First-principles data

Task: estimate the r²SCAN result for NaAlSi$_{2}$N$_{4}$ [I$\bar{4}$, tetragonal].
Answer: calculated band gap E$_{g}$ 3.55 eV

Task: estimate the an independent-particle absorption spectrum (r2SCAN+rVV10, shifted to HSE06's gap) result for Ca3AlAs3 [Pnma].
Answer: calculated optical absorption edge minus bandgap 0.55 eV, double refraction for 589 nm light 0.016 and 589 nm refractive index 3.40

As measured, CaO (Fm-3m) has a thermal conductivity of 14 W/(m K) (ceramic, pore-free) and a thermal conductivity of 13.9 W/(m K) (ceramic, pore-free).
Q: What does r²SCAN give for CaO?
A: The κ$_{L}$ along a at 300 K (BTE, r2SCAN) is 28.21 W m⁻¹ K⁻¹, the κ$_{L}$ along b at 300 K (r2SCAN, phonon BTE) is 28.21 W m⁻¹ K⁻¹, the c-axis phonon thermal conductivity κ$_{ph}$ at T = 300 K (Boltzmann transport equation, r²SCAN meta-GGA) is 28.21 W m⁻¹ K⁻¹, the mean free path above which phonons carry half of the heat at 300 K (Boltzmann transport, r²SCAN) is 33.4 nm, the mean κ$_{lat}$ at 300 K with no phonon–isotope scattering (r2SCAN phonon BTE) is 29.42 W m⁻¹ K⁻¹ and the 4ph scattering rate Γ$_{4ph}$ normalised by the total rate for heat-carrying modes at 300 K (BTE with r2SCAN force constants) is 10.4 %.

Q: What does r²SCAN give for CaPr$_{2}$ [P6$_{3}$/mmc, hexagonal] (remark: 4f moments left out)?
A: The largest local moment is 0.13 μB, the magnetisation μ$_{0M}$ is 0.02 T and the absolute spin polarisation at the Fermi level is 25 %.

Task: estimate the r²SCAN result for Hf$_{6}$IrSb$_{2}$ [P$\bar{6}$2m, hexagonal].
Answer: compression modulus 138 GPa

Task: estimate the r2SCAN's bands fitted to HSE06's (with spin-orbit coupling) result for AgIn$_{2}$AsTe$_{2}$ [Cc, monoclinic] (temperature: 600, bands: hse06, carriers: electrons, doping: 19).
Answer: HSE06 band gap of the underlying bands, including spin–orbit coupling 0.50 eV

Q: What does r2SCAN+rVV10 give for RbYTe$_{2}$ [P6$_{3}$/mmc, hexagonal]?
A: The magnetic moment is 0.00 μ_B/atom.

Task: estimate the r²SCAN result for BeSnAsP [Cc, monoclinic] (temperature: 900).
Answer: c-axis phonon thermal conductivity κ$_{ph}$ at T = 900 K (Boltzmann transport equation, r²SCAN meta-GGA) 7.12 W m⁻¹ K⁻¹

Task: estimate the DD-r2SCANH with spin-orbit coupling result for ordered Mg$_{0.25}$Zn$_{0.75}$O [Pmn2$_{1}$, orthorhombic].
Answer: smallest vertical gap relative to the band gap E$_{g}$, both from DD-r2SCANH 0.00 eV

In the lab, ScB12 (Fm-3m) shows a volume of 7.80 Å³/atom (diffraction).
Task: estimate the r²SCAN result for cubic ScB$_{12}$.
Answer: mean atomic volume 7.8 Å³ per atom

Q: What does r²SCAN give for Ti$_{4}$CuO$_{2}$ [R$\bar{3}$m, rhombohedral]?
A: The heat of formation is -1.58 eV atom⁻¹.

Task: estimate the r²SCAN result for Cu$_{2}$MgSiSe$_{4}$ [I$\bar{4}$2m, tetragonal].
Answer: lattice thermal conductivity along the most conductive direction at 300 K (BTE, r2SCAN) 4.96 W m⁻¹ K⁻¹